Task: estimate the MS2 result for lithium copper aluminum arsenide (Li2CuAlAs2) in R3m, #160 (at 10 GPa).
Answer: computed band gap 0.0 eV

Q: What does PBEsol+D3(BJ) give for MgZn3Se4 in P3m1 (+4.5% biaxial strain in the (0001) plane, other dimensions held)?
A: The computed band gap is 1.2 eV.

Task: estimate the DFT (PBE) result for baddeleyite-type hafnium dioxide.
Answer: computed band gap 4.1 eV
Measurements on HfO2 (P21/c) find a band gap of 5.9 eV.

Task: estimate the B3PW91 result for Ge3Si in P3m1, #156 (under biaxial strain of -2.25% in the (0001) plane).
Answer: computed band gap 1.1 eV

Task: estimate the HSE03 result for lanthanum scandate (LaScO3) in Pnma, #62 (using the LaLuO3 cell parameters).
Answer: computed band gap 5.4 eV
Experiment gives unstrained LaScO3 (Pnma) a band gap of 6.0 eV (onset of optical conductivity).

Q: What does DFT (PBEsol) give for In2PAs in P3m1, #156 (remark: doubtful: the gap is so narrow that the bands may be crossed or inverted)?
A: The computed band gap is 0.1 eV.

Q: What does DFT (PBEsol) give for In4GaAs2Bi3 in I-4m2, #119 (using the In4GaAs2Sb3 cell parameters)?
A: The computed band gap is 0.0 eV.

Q: What does DFT (PBE) give for TiSi3O8 in Cmmm, #65?
A: The computed band gap is 1.8 eV.

Q: What does HSE06@PBE give for body-centered tetragonal zinc(II) oxide (under biaxial strain of +1% in the (001) plane)?
A: The computed band gap is 2.5 eV.
When unstrained ZnO (wurtzite, P63mc) is measured, the band gap is 3.37 eV.

Q: What does hybrid DFT (HSE06) give for zinc cadmium mercury telluride (Zn2CdHgTe4) in Cm, #8?
A: The computed band gap is 1.3 eV.

Task: estimate the PBE0@PBE result for trigonal GST-225 (+1% [1-100] uniaxial strain).
Answer: computed band gap 1.0 eV
Experiment gives unstrained Ge2Sb2Te5 (hexagonal, P-3m1) an optical gap of 0.5 eV.

Task: estimate the DFT (PBE) result for PbS2 in I4/mcm (+0.5% biaxial strain in the (100) plane) (remark: doubtful: the gap is so narrow that the bands may be crossed or inverted).
Answer: computed band gap 0.1 eV

Q: What does mBJ give for Sc3YAl2N6 in Pmm2?
A: The computed band gap is 1.4 eV.

Q: What does DFT-LDA give for Pt7NiGe2Si6 in Pm (+1.6% uniaxial strain along [100], other dimensions held)?
A: The computed band gap is 0.0 eV.

Task: estimate the DFT (r2SCAN) result for triphylite (lithium ferrophosphate) (under biaxial strain of -3% in the (001) plane) (remark: not the ground state).
Answer: computed band gap 1.1 eV

Q: What does HSE06@PBE give for stannic oxide (SnO2) in P6422, #181?
A: The computed band gap is 3.7 eV.
Experimentally, SnO2 (tetragonal) has a band gap of 3.6 eV (bulk value).

Q: What does DFT-LDA give for TiCrO3 in R-3?
A: The computed band gap is 0.0 eV.

Task: estimate the DFT (PBEsol) result for CoPtNi in Imm2 (+1% biaxial strain in the (001) plane).
Answer: computed band gap 0.0 eV

Q: What does DFT (r2SCAN) give for ruthenium germanide (RuGe2) in Cmce, #64 (under biaxial strain of -2% in the (001) plane)?
A: The computed band gap is 0.0 eV.

Task: estimate the PBE+D3 result for lanthanum copper oxytelluride (LaCuOTe) in P4/nmm, #129.
Answer: computed band gap 1.5 eV
Experimentally, it has a band gap of 2.31 eV (298 K, bulk sample).

Q: What does PBE0@PBE give for Mg4SSeTe2 in Pmm2, #25?
A: The computed band gap is 3.3 eV.

Task: estimate the DFT (PBE) result for ScInN2 in R-3m.
Answer: computed band gap 1.9 eV

Q: What does r²SCAN0 give for cubic calcium tin oxide (using the PbSnO3 cell parameters)?
A: The computed band gap is 4.3 eV.
When unstrained CaSnO3 (orthorhombic perovskite, Pnma) is measured, the band gap is 4.4 eV.

Task: estimate the DFT (r2SCAN) result for Ga2AlPAs2 in P3m1 (-1.5% biaxial strain in the (11-20) plane).
Answer: computed band gap 1.4 eV